First-principles data

A (001) slab of beta-NbNO (10.2 Å film) was studied in DFT-LDA, where its electron affinity equals 5.64 eV.

A sheet of ZnTiO2Cl2 in Pmm2 (2 layers) was studied in LDA+U (remark: doubtful), where its electron affinity equals 4.98 eV.

A freestanding sheet of BN (boron nitride) in P-6m2, No. 187 (1 layer) was studied in DFT-LDA, where its electron affinity equals 1.48 eV. When BN (cubic, F-43m) is measured, the electron affinity is -0.3 eV.

The (001) surface of β-TaNO in P21/c (7.7 Å film) was studied in rSCAN, where its electron affinity equals 5.06 eV.

A (11-20) slab of wurtzite mercuric telluride in P6_3mc, No. 186 (11.5 Å film) was studied in HSE06 hybrid DFT, where its electron affinity equals 4.16 eV. In experiments on HgTe (F-43m), the electron affinity is 5.5 eV.

A (11-20) slab of CuPt-ordered Ga0.5Al0.5As (6.1 Å film) was studied in r2SCAN meta-GGA, where its electron affinity equals 4.87 eV.

A freestanding sheet of CdI2-type magnesium iodide (2 layers) was studied in HSE06+D3(BJ), where its electron affinity equals 2.46 eV.

Within PBE0@PBE, a freestanding sheet of GaIn3Te2Se2 in Cm, No. 8 (1 layer) (remark: doubtful) is found to have an electron affinity of 3.82 eV.

A freestanding sheet of Janus SnSSe in P3m1, No. 156 (1 layer) was studied in PBE+D3(BJ) (remark: doubtful), where its electron affinity equals 5.36 eV.

A freestanding sheet of SnHf2S6 in C2/m, No. 12 (1 layer) was studied in DFT-LDA, where its electron affinity equals 5.77 eV.

Within HSE06@PBE, a (0001) slab of hexagonal lanthanum(III) chloride in P6_3/m, No. 176 (4.4 Å film) is found to have an electron affinity of 2.02 eV.

Within DFT-LDA, a sheet of AsI3 in P-31m (1 layer) is found to have an electron affinity of 4.22 eV.

Within DFT (PBEsol), a freestanding sheet of ZrHf2Se2S4 is found to have an electron affinity of 5.17 eV.

The point defect Sn_Se (q = 0) (next to 1 Pt and 2 Sn) in a sheet of PtZrSn2S4Se4 (36-atom cell) was studied in r2SCAN meta-GGA (remark: doubtful), where its electron affinity equals 5.26 eV.

Within HSE06+D3(BJ)-ATM, a (11-20) slab of ordered Mg0.75Zn0.25O in R-3m, No. 166 (7.6 Å film) is found to have an electron affinity of 2.75 eV.

A (111) slab of vacancy-ordered double perovskite cesium zirconium iodide (13.3 Å film) was studied in SCAN, where its electron affinity equals 3.67 eV.

A sheet of rhombohedral GeSe in R3m (2 layers) was studied in rSCAN (remark: doubtful), where its electron affinity equals 4.54 eV. When GeSe (Pnma) is measured, the electron affinity is 4.27 eV (ionisation energy less the band gap).

Within DFT (PBE), a (110) slab of chalcopyrite copper gallium telluride in I-42d, No. 122 (6.5 Å film) is found to have an electron affinity of 4.41 eV.

A (10-10) slab of Zn3SSe2 in P6_3mc, No. 186 (10.3 Å film) was studied in RPBE, where its electron affinity equals 3.92 eV.

Within DFT-LDA, a (10-10) slab of Zn3Cd3TeS2Se3 in P31m, No. 157 (12.6 Å film) is found to have an electron affinity of 4.28 eV.

Within DFT (PBEsol), a (101) slab of SrFe2As2 (Sr-122) in I4/mmm, No. 139 (3.8 Å film) (remark: doubtful) is found to have an electron affinity of 4.27 eV.

The (100) surface of GaAl2NAs2 in Imm2 (5.7 Å film) was studied in DFT (PBE), where its electron affinity equals 4.55 eV.

Within PBE+D3(BJ), a freestanding sheet of ε-indium monoselenide in P-6m2, No. 187 (3 layers) is found to have an electron affinity of 4.70 eV. In experiments on InSe (layered, R3m), the electron affinity is 4.45 eV (few layers).

A (11-20) slab of ordered Mg0.5Zn0.5O in R-3m, No. 166 (7.5 Å film) was studied in DFT (PBE), where its electron affinity equals 3.30 eV.